formula  symmetry  case  expt.  theory  remark  maximum spin magnetic moment on a single atom [μ_B]
CuGeO$_{3}$  -  Cr$_{\mathrm{Cu}}$ defect in a sheet, sublattice concentration 1/6  -  DFT (r2SCAN)  doubtful: differences from other cells or methods may come from unequal k-meshes, smearings or other settings  2.514
monoclinic Ru$_{8}$Al$_{15}$Sb  C2  -  -  DFT (r2SCAN)  doubtful: the moment doesn't fit the electron count, so bands are partly filled on this k-mesh  0.299
rhombohedral Sn$_{2}$HfSiO$_{6}$  R3  neutral Sn$_{\mathrm{i}}$ defect, 40 atoms/cell  -  r2SCAN+rVV10  -  0.406
TiVRhGa  F-43m  -  -  DFT (r2SCAN)  -  2.422
tetragonal VMoO$_{5}$  P4/n  W$_{\mathrm{Mo}}$ defect, sublattice concentration 1/4  -  PBEsol+U  -  0.993
Co2Cu5  Immm  (100) surface, 6.1 Å film  -  MS0  -  1.956
high-pressure clinoenstatite (MgSiO$_{3}$)  -  Nb$_{\mathrm{Si}}$ defect, sublattice concentration 1/8  -  hybrid DFT (HSE06)  doubtful: two programs disagree under PBEsol  0.461
Zr2PtSi2Ge  -  (100) film, about 8 Å thick (on the ordered crystal's own axes), with Ti for the outermost Ge  -  hybrid DFT (HSE06)  -  1.164
monoclinic Sn$_{3}$O$_{4}$  P2$_{1}$/c  Ta$_{\mathrm{Sn}}$ defect (3-fold site), sublattice concentration 1/12  -  optB86b-vdW  doubtful: differences from other cells or methods may come from unequal k-meshes, smearings or other settings  0.414
double perovskite Sr$_{2}$CoNbO$_{6}$  Fm$\bar{3}$m  neutral Co$_{\mathrm{Nb}}$ defect, 40 atoms/cell  -  DFT (r2SCAN)  -  3.194
tetragonal Cs$_{2}$NiCl$_{5}$  I4mm  -  -  vdW-DF2  -  0.655
orthorhombic KH$_{2}$MnPO$_{5}$  Pmn2$_{1}$  (100) facet, film 11.3 angstroms in thickness  -  PBEsol+U  not the ground state  4.671
gamma-CuMoO$_{4}$  -  -  -  DFT-LDA  -  0.580
orthorhombic Sr$_{3}$LaRuZnO$_{8}$  Amm2  -  -  HLE16  -  2.078
Ta$_{4}$WMo  -  (110)-oriented film, approximately 9 Å thick, with Cr on the outermost W sites  -  DFT (r2SCAN)  doubtful  3.058
spinel MnO$_{2}$  -  -  MnO2 (P42/mnm): ordered moment 2.34 μB (for Mn)  r2SCAN+rVV10  not the ground state  2.699